LiGa(SeO3)2 (I-42d): calculated and measured properties

Volume
- calculated, r2SCAN: 13.78 Å³/atom
- experiment: 13.65 Å³/atom (173 K, diffraction)